- orthorhombic BiCuO2 in Immm, (010) plane strained biaxially by -0.75%: r2SCAN meta-GGA calculated minimum vertical band gap 0.917 eV
- trigonal GaN2Sc in P3m1, (11-20) plane strained biaxially by +4.5%: GW (G₀W₀@PBE) calculated minimum vertical band gap 2.676 eV
- rhombohedral Ge5N8Sn in R-3m, (11-20) plane strained biaxially by -0.8%: HSE06@PBE calculated minimum vertical band gap 2.698 eV
- BeZnSeTe in Pmm2, +2.4% biaxial strain in the (100) plane: SCAN calculated minimum vertical band gap 1.461 eV
- tetragonal As4In5Sb in I-4m2: PBE0 calculated minimum vertical band gap 0.496 eV
- cubic O6Pb2SnTi in Fm-3m: PW91 calculated minimum vertical band gap 2.545 eV
- cubic AlLaO3, (111) plane strained biaxially by +2%: GW (G₀W₀@PBEsol) calculated minimum vertical band gap 4.829 eV; vs lab value: unstrained AlLaO3 (R-3c): band gap = 5.6 eV (single crystal, optical measurement)
- trigonal S5SeZn6 in P3m1, (0001) plane strained biaxially by -1.5%: HSE06@PBE calculated minimum vertical band gap 2.700 eV
- rhombohedral GeSSn4Te4 in R3m, (11-20) plane strained biaxially by +2%: optB88-vdW calculated minimum vertical band gap 0.432 eV
- B6Sb in R-3m: HSE06@PBE calculated minimum vertical band gap 3.168 eV
- orthorhombic BaCaO6Zr2 in Imm2, sheared by +3% between the [001] and [010] axes: HSE06@PBE calculated minimum vertical band gap 5.603 eV
- chalcopyrite P2SnZn: HSEsol calculated minimum vertical band gap 1.439 eV; vs lab value: band gap = 1.66 eV (298 K, direct)
- MoSe2, nanosheet: HSEsol calculated minimum vertical band gap 2.123 eV
- rhombohedral Al4As3Sb in R3m: PBEsol0 calculated minimum vertical band gap 1.883 eV
- Ga6P4SbAs in Pm, -2.4% biaxial strain in the (001) plane: DFT (PBEsol) calculated minimum vertical band gap 0.336 eV
- tetragonal GePbSe4Zn in I-4: HSE06@PBE calculated minimum vertical band gap 1.691 eV
- tetragonal Ag3AuCl4 in I4/mmm: GFN1-xTB (tight binding) (remark: doubtful: it relaxed to a cell whose proportions differ from the given one's by over 8%) calculated minimum vertical band gap 1.329 eV
- tetragonal O6SnSr2Ti in P4/mmm, sheared by +2.25% between the [110] and [001] axes: DFT (PBE) calculated minimum vertical band gap 2.923 eV
- Sc2AgCuCl8 in P-4: HSEsol calculated minimum vertical band gap 4.035 eV
- tetragonal HfO8SnZr2 in P-4m2, in the unit cell of HfZr2TiO8: DFT (PBEsol) calculated minimum vertical band gap 2.741 eV
- monoclinic Al2Ga3In3N8 in Cm, (100) plane strained biaxially by -3%: DFT-LDA calculated minimum vertical band gap 0.751 eV
- In6PAs3Sb2 in Pmm2: r2SCAN meta-GGA (remark: doubtful: the gap is so narrow that the bands may be crossed or inverted) calculated minimum vertical band gap 0.144 eV
- orthorhombic CO6Si2 in C222: RPBE+D3 calculated minimum vertical band gap 6.291 eV
- monoclinic InSe: HSE06@PBE calculated minimum vertical band gap 1.835 eV; vs lab value: InSe (layered): smallest direct gap = 1.42 eV (optical)